At the DD-r2SCANH level, In2Al2P3As [P-4m2] (+3% uniaxial strain along [110], other dimensions held) shows a computed band gap of 2.01 eV.

At the DFT-HSE06 level, MgZnO2 [P3m1] (superlattice with 4/4 periodicity) shows a computed band gap of 3.00 eV. Experiment gives MgZnO2 (alloy, P63mc) a band gap of 4.5 eV (film).

According to DFT-PBEsol, Nb4Rh4Sn3Sb [P-43m] (-0.5% biaxial strain in the (111) plane) has a computed band gap of 0.00 eV.

At the HISS level, Gd3ScO [Pm-3m] ((001) plane strained biaxially by -1.2%) (remark: not the ground state) shows a computed band gap of 0.00 eV.

At the DFT-PBEsol level, FeGa [Cmcm] (remark: not the ground state) shows a computed band gap of 0.00 eV.

According to rVV10, ZrMoSeTe3 [P3m1] has a computed band gap of 0.00 eV.

At the MGGAC level, Au2GeSTe2 [P3m1] shows a computed band gap of 0.00 eV.

According to DFT-r2SCAN, Sr3PbO4 [Amm2] has a computed band gap of 2.30 eV.

According to r2SCAN-L, Pd2Te [P63/mmc] has a computed band gap of 0.00 eV.

At the rMGGAC level, AlGaSb2 [P-4m2] shows a computed band gap of 1.50 eV.

According to BLYP, NiAuIn [Imma] has a computed band gap of 0.00 eV.

According to DFT-r2SCAN, MnReGa2Si2 [Imma] has a computed band gap of 0.63 eV.